Simulation summary

compound, symmetry, case, experiment, method, remark, result
fluorite-type CoSi₂, -, "(111) slab, 12.3 Å film", -, LDA, -, density of states within about 0.2 eV of the Fermi level 0.525 states/eV per atom
SnCu, -, "(10-10) film, about 7 Å thick, with Al for the outermost Sn", -, PBE, doubtful, density of states within about 0.2 eV of the Fermi level 0.383 states/eV per atom
Ta₂Nb₂SeS₃Te₄, -, sheet, -, PET-OMAD-S (machine-learned potential), -, energy of mixing from TaNbSe2Te2 and TaNbS2Te2 as such sheets -0.045 meV/atom
MoSeTe, "P3m1, trigonal", "sheet, 2 layers", -, LDA, doubtful, electron affinity 4.81 eV
Ga₅P₂As₃, "R3m, rhombohedral", "(112̄0) slab, 5.9 Å film", -, PBEsol+D3, -, electron affinity 4.85 eV
Sn₂SSe, "Pmc2₁, orthorhombic", "sheet, 1 layer", -, rev-vdW-DF2, -, electron affinity 3.43 eV
AlGa₂B₃N₃P₃, "P6̄2m, hexagonal", -, -, PBE+D3(BJ), doubtful: the gap is so narrow that the bands may be inverted, mean electron mass 0.11 electron masses
PtPdNi₂Si₄, "Pm, monoclinic", "Au dopant on a Pt site, 1 in 4", -, r²SCAN, doubtful: it includes the strain energy of another functional's geometry, substitution energy 2.11 eV
CrCo₂, "I4/mmm, tetragonal", "(101) slab, 9.5 Å film", -, PET-OMat-S (machine-learned potential), -, surface energy 2.82 J/m²
GaAl₃N₄, "Pmn2₁, orthorhombic", "(100) slab, 4.7 Å film", "GaAl3N4 (alloy, P63mc): band gap 5.2 eV (film, doped, 295 K, photoluminescence)", PBE0@PBE, -, calculated smallest direct gap 3.798 eV
YTaC₂, "R3̄m, rhombohedral", "(112̄0) slab, 8.1 Å film", -, LDA, -, density of states within about 0.2 eV of the Fermi level 0.317 states/eV per atom
CoFe, Cmmm, "(010) surface, 4.0 Å film", -, PBEsol, -, surface energy 2.56 J/m²
fcc Li, -, "(001) slab, 12.9 Å film", -, PBEsol, -, surface energy 0.51 J/m²
Sb₂SSeTe, "R3m, rhombohedral", -, -, MACE-MPA-0+D3(BJ) (machine-learned potential), -, volume 26.6 Å³ per atom
α-LiSiNO, -, "(100) slab, 13.0 Å film", -, rev-vdW-DF2, -, calculated smallest direct gap 3.707 eV
alpha-GaN, -, -, volume 11.52 Å³/atom (diffraction), PBEsol, -, volume 11.4 Å³ per atom